Computed values

Fe4Si3Ge (R3) was studied in B3LYP, where its calculated max. energy gap near E_F equals 1.706 eV and its calculated energy separation between the highest filled and lowest empty states equals 1.706 eV.
The V_Al⁰ defect in AlB3N4 (Pm) (simulation box of 32 atoms) was studied in rev-vdW-DF2 (remark: doubtful: the moment doesn't fit the electron count, so bands are partly filled on this k-mesh), where its calculated max. energy gap near E_F equals 2.685 eV and its calculated energy separation between the highest filled and lowest empty states equals 0.000 eV.
Within DFT (r2SCAN), a neutral Na vacancy in NaCrO2 (C2/m) (32-atom cell) is found to have a calculated max. energy gap near E_F of 2.479 eV and a calculated energy separation between the highest filled and lowest empty states of 0.000 eV.
Within r2SCAN+rVV10, WSSe (P-6m2) is found to have a calculated max. energy gap near E_F of 0.913 eV and a calculated energy separation between the highest filled and lowest empty states of 0.913 eV. When WSSe (P3m1) is measured, the optical gap is 1.9 eV (film, 1 layer, 0 K, photoluminescence).
Within hybrid DFT (HSE06), CdHgSe2 (P3m1) is found to have a calculated max. energy gap near E_F of 0.590 eV and a calculated energy separation between the highest filled and lowest empty states of 0.590 eV.
Within DFT (PBE), beta-silicon nitride is found to have a calculated max. energy gap near E_F of 4.314 eV and a calculated energy separation between the highest filled and lowest empty states of 4.314 eV. Experimentally, Si3N4 (amorphous) has a band gap of 5.0 eV (298 K).
Within DFT (LDA), Pb substituting for In in InAl2P2As (P3m1) (1 in 4) (remark: doubtful: the moment doesn't fit the electron count, so bands are partly filled on this k-mesh) is found to have a calculated max. energy gap near E_F of 0.432 eV and a calculated energy separation between the highest filled and lowest empty states of 0.000 eV.
The V_O⁰ defect (next to 3 Al) in In2ScAlO6 (P-6m2) (simulation box of 40 atoms) was studied in HSE03, where its calculated max. energy gap near E_F equals 2.101 eV and its calculated energy separation between the highest filled and lowest empty states equals 0.921 eV.
Within DFT (PBEsol), the V_Mg⁰ defect in RbMgHBr2 (Pmmm) (simulation box of 30 atoms) is found to have a calculated max. energy gap near E_F of 3.360 eV and a calculated energy separation between the highest filled and lowest empty states of 3.360 eV.
Within HSE06@PBE, the In_Ga⁰ defect (site 2 of 2) in InGa2Al3P6 (Cm) (simulation box of 36 atoms) is found to have a calculated max. energy gap near E_F of 2.150 eV and a calculated energy separation between the highest filled and lowest empty states of 2.150 eV.
B substituting for Si in stishovite (SiO2) (P42/mnm) (1 in 8) was studied in DFT (PBE), where its calculated max. energy gap near E_F equals 4.934 eV and its calculated energy separation between the highest filled and lowest empty states equals 0.000 eV. Experimentally, undoped SiO2 (P42/mnm) has an optical gap of 8.75 eV (single crystal, 290 K, optical absorption threshold).
Within HSE06+D3(BJ), pyrargyrite (silver thioantimonite) is found to have a calculated max. energy gap near E_F of 1.727 eV and a calculated energy separation between the highest filled and lowest empty states of 1.727 eV. Experiment gives Ag3SbS3 (R3c) a band gap of 1.8 eV (pyrargyrite).
The Se_Br defect in CdSbS2Br (C2/m) (dopant: Se, 25%) was studied in hybrid DFT (HSE06) (remark: doubtful), where its calculated max. energy gap near E_F equals 1.205 eV.
Si substituting for Al in alpha-AlF3 (R-3c) (1 in 8) was studied in HSE06@PBE, where its calculated max. energy gap near E_F equals 7.138 eV, its calculated energy separation between the highest filled and lowest empty states equals 1.492 eV, its net magnetic moment of the simulation cell (spin only) equals 1 μB and its maximum local spin moment equals 0.413 μB. Experiment gives undoped AlF3 (R-3c) a band gap of 11.0 eV (approximate value).
orthorhombic germanium monosulfide was studied in DFT (LDA), where its calculated max. energy gap near E_F equals 0.682 eV and its calculated energy separation between the highest filled and lowest empty states equals 0.682 eV. Measurements on GeS (Pnma) find a band gap of 1.69 eV (orthorhombic layered, 80 K, optical absorption).
Within PBE+U, the In_Zn defect (site 2 of 3) in MgZn3O4 (P3m1) (1/12 substitution) is found to have a calculated max. energy gap near E_F of 1.034 eV and a calculated energy separation between the highest filled and lowest empty states of 0.000 eV. In experiments on MgZn3O4 (alloy, P63mc), the band gap is 3.83 eV (film, optical absorption).